Crystal & Space group & System & Method & Computed min. direct gap [eV] & experiment \\
\hline
Ga₂Al₅P₂As₅ & R3m, rhombohedral & - & DFT-PBEsol & 1.053 & - \\
ideal beta-cristobalite germanium oxide & Fd3̄m, cubic & (110)-plane biaxial strain: +2% & DFT-PBEsol & 2.005 & unstrained GeO2 (rutile, P42/mnm): band gap 4.68 eV \\
ordered Mg₀.₅Zn₀.₅O & P6̄m2, hexagonal & uniaxial strain ε = +1.6% along [0001] & GW (G0W0@PBEsol) & 3.749 & Mg0.5Zn0.5O (alloy, P63mc): band gap 4.5 eV (film) \\
H2Sb2HfO6 & P-3m1 & - & GW (G0W0@PBE) & 4.841 & - \\
ordered Sc₀.₅Ga₀.₅N & R3̄m, rhombohedral & - & PBE0 & 4.652 & - \\
Cs₂AgYCl₆ & Fm3̄m, cubic & (001)-plane biaxial strain: -1% & HSE06@PBE & 5.829 & - \\
lead zirconium oxide & Amm2, orthorhombic & - & mBJ & 4.017 & - \\
AgZn₂GaS₄ & Pmn2₁, orthorhombic & - & revPBE & 1.680 & - \\
Cs₂CaSnBr₆ & P4/mmm, tetragonal & under 1 GPa & MS2 & 1.240 & - \\
Ag₃SnP₇ & P2₁/m, monoclinic & (001)-plane biaxial strain: +2% & HSE06@PBE & 1.349 & - \\
ordered Al₀.₅In₁.₅O₃ & R3, rhombohedral & (101̄0) biaxial strain, ε∥ = -3%, ε⊥ = 0 & HSE06@PBE & 3.544 & - \\
ZrCoBi & F-43m & +1.5% uniaxial strain along [110] & B3LYP & 2.792 & - \\
BaFCl & F4̄3m, cubic & using the SrFCl cell parameters & DFT (LDA) & 6.477 & - \\
ordered Cd₀.₈Zn₀.₂Se & I4̄m2, tetragonal & uniaxial strain ε = +0.8% along [001] & WC & 0.418 & - \\
ordered K₀.₅Li₀.₅TaO₃ & R3, rhombohedral & (0001)-plane biaxial strain: -1.2% & HSE06@PBE & 4.696 & - \\
anatase hafnium dioxide & - & - & DFT-PBE & 4.779 & HfO2 (phase not stated): smallest direct gap 5.9 eV \\